B3N3H3Br3 (Pnma): calculated and measured properties

### Volume
| source | value | notes |
|---|---|---|
| r²SCAN+rVV10 | 16.05 Å³/atom | calculated |
| measured | 16.56 Å³/atom | 123 K, diffraction |